First-principles data

PET-OMat-S (machine-learned potential) gives MgGeO2 (space group Amm2) (at 15 GPa) an atomic volume of 10.5 Å3/atom.
DFT (PBEsol) gives Ge3SiO8 (space group P2/m) (at 10 GPa) an atomic volume of 8.7 Å3/atom.
GFN1-xTB (tight binding) predicts that 2H-tungsten diselenide (space group P6_3/mmc) (-1.5% biaxial strain in the (0001) plane) has an atomic volume of 18.4 Å3/atom. In experiments on unstrained WSe2 (P63/mmc), the volume is 20.26 Å³/atom (diffraction).
PET-OMat-S (machine-learned potential) predicts that h-TiAl2 (+1.2% uniaxial strain along [100]) has an atomic volume of 16.0 Å3/atom. Measurements on unstrained TiAl2 (Cmmm) find a volume of 16.09 Å³/atom (diffraction).